{"compound": "indium oxide hydroxide (InO(OH))", "space_group": "Pmn2₁", "method": "r²SCAN+rVV10", "volume [Å³/atom]": 9.9, "experiment": "volume = 9.80 Å³/atom (diffraction)"}
{"compound": "VRaF₆", "space_group": "R3̄m", "method": "r²SCAN+U", "remark": "the magnetic order is undecided", "largest atomic moment [μB]": 0.78, "magnetisation [T]": 0.10, "lead of parallel spins over the best other order [meV per magnetic atom]": 0.0}
{"compound": "HfTlNaF₆", "space_group": "P4/nmm", "method": "r²SCAN", "formation energy [eV/atom]": -3.40}
{"compound": "PbMnLa", "space_group": "P4/nmm", "method": "r²SCAN", "theoretical band gap [eV]": 0.00}
{"compound": "Fe₃VO₈H₄", "space_group": "Cm", "method": "r²SCAN+U", "volume [Å³/atom]": 9.3}
{"compound": "Hf₂LuRbO₆", "space_group": "P3̄m1", "method": "HSE", "volume [Å³/atom]": 13.3}
{"compound": "Cu₄Rb₃F₁₂", "space_group": "I4mm", "method": "r²SCAN", "density [g/cm³]": 4.70, "energy above competing phases [meV/atom]": 96, "cohesive energy [eV/atom]": 3.65, "states at Fermi level [per eV per atom]": 0.10}
{"compound": "CoMnTiSi", "space_group": "P4₂/mmc", "method": "r²SCAN", "theoretical band gap [eV]": 0.00}
{"compound": "Mo₂Fe₃Cl₁₂", "space_group": "P1", "method": "r²SCAN+U+rVV10", "largest atomic moment [μB]": 3.58, "magnetisation [T]": 0.12, "lead of parallel spins over the best other order [meV per magnetic atom]": -48}
{"compound": "MgVO₄H₂", "space_group": "P2₁/c", "method": "r²SCAN+D3", "net magnetic moment [μB/atom]": 0.12}
{"compound": "Ta₆BP₂", "space_group": "P6̄2m", "method": "r²SCAN", "density [g/cm³]": 14.37, "energy above competing phases [meV/atom]": 196, "cohesive energy [eV/atom]": 7.34, "states at Fermi level [per eV per atom]": 0.81}
{"compound": "ScCo₂Cu₃O₈", "space_group": "R3̄m", "method": "r²SCAN", "net magnetic moment [μB/atom]": 0.00}
{"compound": "MoCrO₄", "space_group": "Cmmm", "method": "HSE", "volume [Å³/atom]": 10.3}
{"compound": "palladium(III) chloride (PdCl₃)", "space_group": "C2/c", "method": "DD-r²SCANH with spin-orbit coupling", "excess of the least direct gap over the band gap by DD-r2SCANH [eV]": 0.11}
{"compound": "Co₂CrMoB₆", "space_group": "Amm2", "system": "no spin", "method": "GGA-PBE", "bulk modulus [GPa]": 302}
{"compound": "NiReTi₂", "space_group": "Fm3̄m", "method": "r²SCAN", "density [g/cm³]": 9.94, "energy above competing phases [meV/atom]": 18, "cohesive energy [eV/atom]": 5.84, "states at Fermi level [per eV per atom]": 0.67}